First-principles data

Compound & Symmetry & System & experiment & Functional & Result \\
\hline
hcp Mg & P6$_3$/mmc & - & - & DFT-PBE & N(E) within ~0.2 eV of E$_F$ 0.428 states/eV per atom \\
vacancy-ordered double perovskite WRb$_2$Cl$_6$ & - & - & - & DFT-r2SCAN & N(E) within ~0.2 eV of E$_F$ 1.292 states/eV per atom \\
Al$_2$LaGe$_2$ & P$\bar{3}$m1 & - & - & WC & N(E) within ~0.2 eV of E$_F$ 0.379 states/eV per atom \\
Ti$_2$TaC$_2$N & P$\bar{3}$m1 & - & - & DFT-PBEsol & N(E) within ~0.2 eV of E$_F$ 0.342 states/eV per atom; G$_H$ 214.4 GPa; polycrystalline Young's modulus (Hill) 519.4 GPa; elastic stiffness c11 582.0 GPa; elastic stiffness c12 152.5 GPa; elastic stiffness c13 170.8 GPa \\
AuHf$_2$ & I4/mmm & +0.8% biaxial strain parallel to (001) & - & DFT (LDA) & N(E) within ~0.2 eV of E$_F$ 0.379 states/eV per atom; mean carrier speed at the Fermi energy 4.735 10⁵ m/s \\
GaRuLa & P4/nmm & - & - & PW91 & N(E) within ~0.2 eV of E$_F$ 0.466 states/eV per atom \\
MoTiC & R3m & - & - & DFT-r2SCAN & N(E) within ~0.2 eV of E$_F$ 0.666 states/eV per atom; mean carrier speed at the Fermi energy 2.717 10⁵ m/s; direction-averaged ω$_p$ 3.369 eV; ħω_p,ab 3.251 eV; c-axis Drude plasma frequency 3.593 eV; orientationally averaged ρλ figure of merit 13.88 10⁻¹⁶ Ω m² \\
Rh$_2$LaB$_2$C & I4/mmm & - & - & DFT-r2SCAN & N(E) within ~0.2 eV of E$_F$ 0.331 states/eV per atom; direction-averaged ω$_p$ 4.435 eV; ħω_p,ab 4.828 eV; c-axis Drude plasma frequency 3.518 eV; orientationally averaged ρλ figure of merit 14.65 10⁻¹⁶ Ω m²; in-plane ρλ product 12.59 10⁻¹⁶ Ω m² \\
B32 AlLi & - & +2% [110] uniaxial strain, lateral dimensions fixed & - & DFT-r2SCAN & N(E) within ~0.2 eV of E$_F$ 0.134 states/eV per atom; energy difference ΔE with respect to the unstrained lattice 2.100 meV atom⁻¹; uniaxial stress (tension positive) 2.103 GPa \\
Rh$_2$SrGe$_2$ & I4/mmm & - & - & WC & N(E) within ~0.2 eV of E$_F$ 0.303 states/eV per atom \\
CsCl-type GaRu & - & - & - & PW91 & N(E) within ~0.2 eV of E$_F$ 0.924 states/eV per atom; mean carrier speed at the Fermi energy 4.692 10⁵ m/s; G$_H$ 89.03 GPa; polycrystalline Young's modulus (Hill) 233.0 GPa; elastic stiffness c11 296.0 GPa; elastic stiffness c12 156.2 GPa \\
δ′-NbN & P63/mmc & +1% biaxial strain in the (0001) plane & NbN (Fm-3m): plasma energy 8.89 eV (film, Drude-Lorentz fit to a published dielectric function), plasma energy 10.6 eV (film, ellipsometry), plasma energy 9.15 eV (film, Drude-Lorentz fit to a published dielectric function) & DFT-r2SCAN & N(E) within ~0.2 eV of E$_F$ 0.183 states/eV per atom; mean carrier speed at the Fermi energy 4.645 10⁵ m/s; direction-averaged ω$_p$ 3.191 eV; ħω_p,ab 2.993 eV; c-axis Drude plasma frequency 3.555 eV; orientationally averaged ρλ figure of merit 23.87 10⁻¹⁶ Ω m² \\
NiRhAl2 & P4/mmm & - & - & DFT-r2SCAN & N(E) within ~0.2 eV of E$_F$ 0.405 states/eV per atom; mean carrier speed at the Fermi energy 4.907 10⁵ m/s \\
rock-salt TiN & - & - & - & PW91 & N(E) within ~0.2 eV of E$_F$ 0.426 states/eV per atom; mean carrier speed at the Fermi energy 7.003 10⁵ m/s \\
YTe & P$\bar{6}$m2 & - & - & DFT-PBE & N(E) within ~0.2 eV of E$_F$ 1.352 states/eV per atom; mean carrier speed at the Fermi energy 2.678 10⁵ m/s \\
Ba$_2$N & R$\bar{3}$m & shear strain of +4.5% between the [11$\bar{2}$0] and [0001] directions & - & DFT-PBEsol & N(E) within ~0.2 eV of E$_F$ 0.670 states/eV per atom; mean carrier speed at the Fermi energy 2.770 10⁵ m/s; direction-averaged ω$_p$ 2.233 eV; orientationally averaged ρλ figure of merit 28.89 10⁻¹⁶ Ω m²; energy difference ΔE with respect to the unstrained lattice 0.113 meV atom⁻¹; shearing stress (τ) 0.026 GPa \\